Formula, Space group, Case, expt., Functional, Remark, Result
Na7Cd2, P-3m1, -, -, r2SCAN+rVV10, -, formation energy from the elements 0.00 eV/atom
Ba2Sc2O5, Ima2, temperature: 300, -, r²SCAN, -, "LTC in the direction of easiest heat flow at 300 K from the phonon Boltzmann equation at the r2SCAN level 3.85 W/(m K); r2SCAN-BTE orientationally averaged lattice thermal conductivity at 300 K in the isotopically pure limit 3.21 W/(m K); four-phonon contribution to the total scattering rate of heat-carrying phonons at 300 K (BTE, r2SCAN) 9.0 %; phonon mean free path at 50% cumulative lattice thermal conductivity at 300 K (BTE, r2SCAN) 47.2 nm; phononic thermal conductivity κ_ph parallel to the crystallographic a axis at 300 K from the BTE at the r2SCAN level 2.70 W/(m K); b-axis κ_l at T = 300 K obtained by solving the BTE with the r²SCAN functional 3.06 W/(m K)"
LiTi(HAsO4)(AsO4), Pc, temperature: 300, -, Boltzmann equation in r2SCAN+U, -, "κ_l,avg at T = 300 K from r²SCAN+U 1.74 W/(m K); κ_lat along the lowest-conductivity axis (T = 300 K, BTE, r²SCAN+U) 1.54 W/(m K); r2SCAN+U Boltzmann-transport phonon thermal conductivity anisotropy factor (highest/lowest direction) at T = 300 K 1.34; mean fractional linewidth ⟨Γ/ω⟩ at T = 300 K from the r2SCAN+U phonon Boltzmann equation 5.50 %; coherence fraction κ_C/κ_L at 300 K (r2SCAN+U, BTE) 44.00 %"
Y3Co2B2N3, I4/mmm, -, -, "phonons alone in r2SCAN, at 300 K", -, "electron λ_mfp (300 K, r2SCAN, any SOC correction applied) 17.7 nm; intrinsic (phonon-limited) resistivity ρ at 300 K 23.19 μΩ cm"
BiSe2, C2/m, (311) surface, -, r2SCAN+rVV10, -, γ_surf 0.43 J/m²
chalcopyrite copper gallium telluride, I-42d, -, "band gap = 1.2 eV (chalcopyrite, 300 K), band gap = 1.24 eV (chalcopyrite, direct), density = 5.87 g/cm³ (chalcopyrite)", HSE06+D3, -, calculated direct gap E_g^dir 1.58 eV; calculated E_g^SOC 1.33 eV; ρ 6.15 g/cm3; E_hull (compound itself excluded from the hull) -46 meV/atom
V3GaC, Cmcm, -, -, "phonons alone in r2SCAN, at 300 K", -, mean free path of conduction electrons at 300 K with the r2SCAN meta-GGA 2.7 nm
ordered Hf0.75Zr0.25N, P6_3/mmc, -, -, r²SCAN, -, bulk elastic modulus 272 GPa
Nb4SiC3 MAX phase, -, -, -, "phonons alone in r2SCAN, at 300 K", -, "electron λ_mfp (300 K, r2SCAN, any SOC correction applied) 2.8 nm; intrinsic (phonon-limited) resistivity ρ at 300 K 50.48 μΩ cm"
LuAuO2, R-3m, "bands: r2scan, direction: fastest, kelvin: 300, field: 300, length: 50", -, Monte Carlo on r2SCAN's valleys, -, mean electron velocity over the first 50 nm of travel (E = 300 kV/cm) 1.10 10⁷ cm/s; μ_e along the field (Monte Carlo) 86 cm²/Vs
Ca3AuN, Pm-3m, -, volume = 22.42 Å³/atom (diffraction), r²SCAN, -, mean atomic volume 22.2 A^3/atom
Bi3SbTe6, R3m, -, -, HSE06, -, calculated direct gap E_g^dir 0.74 eV
LaCuGa2, Cmmm, -, -, r²SCAN, -, formation energy from the elements -0.58 eV/atom
Sc2Rh3Zn, P-3m1, -, -, "Meep, on r2SCAN", -, wire-grid polarizer extinction ratio at 193 nm 15.1 dB; wire-grid polarizer transmittance at 193 nm 30 %
rock-salt magnesium sulfide, Fm-3m, anion: S, -, HSE06, -, hydrolysis reaction energy ΔE for H2S generation -0.26 eV per H₂O
strontium zinc tungstate, I4/m, -, -, Boltzmann equation in r2SCAN, -, "ratio of coherence conductivity κ_c to total lattice thermal conductivity κ_L at 300 K (BTE with the r2SCAN functional) 30.91 %; anisotropy factor κ_lat(max)/κ_lat(min) at T = 300 K from the BTE with the r2SCAN meta-GGA 1.22; lowest directional κ_L at 300 K (r2SCAN) 1.59 W/(m K); average phonon broadening relative to mode frequency at 300 K from the BTE with the r2SCAN functional 6.90 %; lattice thermal conductivity (κ_xx + κ_yy + κ_zz)/3 at 300 K (r2SCAN, BTE) 1.71 W/(m K)"
TmAgTe2, P3m1, -, "density = 7.93 g/cm³ (trigonal, CuScS2 type, X-ray)", r²SCAN, -, ρ 7.08 g/cm3; E_hull (compound itself excluded from the hull) 25 meV/atom
ZnWO4, P2/c, -, density = 7.87 g/cm³, r²SCAN, -, ρ 7.91 g/cm3; E_hull (compound itself excluded from the hull) -54 meV/atom; E_coh 5.61 eV/atom
MoPt2, Immm, -, -, r2SCAN+rVV10, -, shear modulus 153 GPa; modulus of elasticity in tension 393 GPa
ScIn(BO3)2, R-3, -, -, r²SCAN, -, net spin moment 0.00 Bohr magnetons per atom
double perovskite Ba2MnMoO6, -, -, -, r²SCAN, -, TDDFT absorption depth at 30.4 nm 17.8 nm; TDDFT absorption depth at 58.4 nm 4.4 nm; reflectivity at 30.4 nm (TDDFT) 0.99 %; reflectivity at 58.4 nm (TDDFT) 18.67 %
HgInAsSe, R3m, "temperature: 300, grain: 20, mass of: Hg, mass: 112.4", -, "Boltzmann equation in r2SCAN+rVV10, with Hg's mass set to 112.4", without scattering by electrons, "κ_l,avg (300 K, BTE, r2SCAN, mass of one element modified) 1.74 W/(m K); maximum directional κ_L at 300 K from the r2SCAN phonon Boltzmann transport equation with one element's mass modified 1.89 W/(m K); lattice thermal conductivity along the least conductive direction at 300 K (BTE, r2SCAN, one element's atomic mass modified) 1.43 W/(m K); ratio of maximum to minimum directional lattice thermal conductivity at 300 K from the Boltzmann transport equation with r2SCAN and an altered atomic mass for one element 1.32; κ_lat (avg., isotopically pure, 300 K, r2SCAN-BTE, mass of one element modified) 1.74 W/(m K); κ_L along a at 300 K (BTE, r2SCAN, one element's mass modified) 1.89 W/(m K)"
rock-salt zirconium monoboride, Fm-3m, -, -, r²SCAN, -, formation energy from the elements -0.44 eV/atom
rock-salt GaN, Fm-3m, -, "GaN (phase not stated): thermal conductivity = 2.1 W/(cm K) (298 K, high-quality single crystal)", Boltzmann equation in r2SCAN, -, "ratio of coherence conductivity κ_c to total lattice thermal conductivity κ_L at 300 K (BTE with the r2SCAN functional) 5.34 %; anisotropy factor κ_lat(max)/κ_lat(min) at T = 300 K from the BTE with the r2SCAN meta-GGA 1.00; worst-direction phonon thermal conductivity k_ph at 300 K (Boltzmann transport, r2SCAN) 10.84 W/(m K); average phonon broadening relative to mode frequency at 300 K from the BTE with the r2SCAN functional 5.94 %; lattice thermal conductivity (κ_xx + κ_yy + κ_zz)/3 at 300 K (r2SCAN, BTE) 10.84 W/(m K); r²SCAN κ_l,avg at T = 300 K and grain size d = 50 nm 6.4 W/(m K)"
B4C, Cm, -, -, "r2SCAN+rVV10 with independent particles and HSE06's gap, at 589 nm", -, birefringence Δn at 589 nm for a photon energy below the direct gap 0.056; n at 589 nm (for ħω < direct E_g) 2.66
SrZnBi2, I4/mmm, -, -, GGA-PBEsol, -, formation energy from the elements -0.46 eV/atom
Na4Ca2MgGe2N6, C2/m, temperature: 300, -, Boltzmann equation in r2SCAN, -, "directionally averaged lattice contribution to the thermal conductivity at 300 K (DFT, r2SCAN) 4.91 W/(m K); worst-direction phonon thermal conductivity k_ph at 300 K (Boltzmann transport, r2SCAN) 3.48 W/(m K); anisotropy factor κ_lat(max)/κ_lat(min) at T = 300 K from the BTE with the r2SCAN meta-GGA 2.12; mean fractional phonon linewidth ⟨Γ/ω⟩ at T = 300 K from r²SCAN 3.1 %; ratio of coherence conductivity κ_c to total lattice thermal conductivity κ_L at 300 K (BTE with the r2SCAN functional) 13.00 %"
BaSrBiSbO6, R3, -, -, r²SCAN, -, ρ 7.06 g/cm3; E_hull (compound itself excluded from the hull) 20 meV/atom; E_coh 4.77 eV/atom
ordered LaSe1.75S0.25, P1, -, -, r²SCAN, -, ρ 6.08 g/cm3; E_hull (compound itself excluded from the hull) 4 meV/atom; E_coh 5.07 eV/atom
chalcopyrite-type zinc silicon phosphide, -, (1 0 2)-oriented surface, -, r²SCAN, -, γ_surf 1.01 J/m²
Nb2NiAl3, R-3m, -, -, r2SCAN+rVV10, -, bulk elastic modulus 173 GPa
La2Mn2O3Se2, I4/mmm, -, -, HSE06, -, calculated direct gap E_g^dir 3.04 eV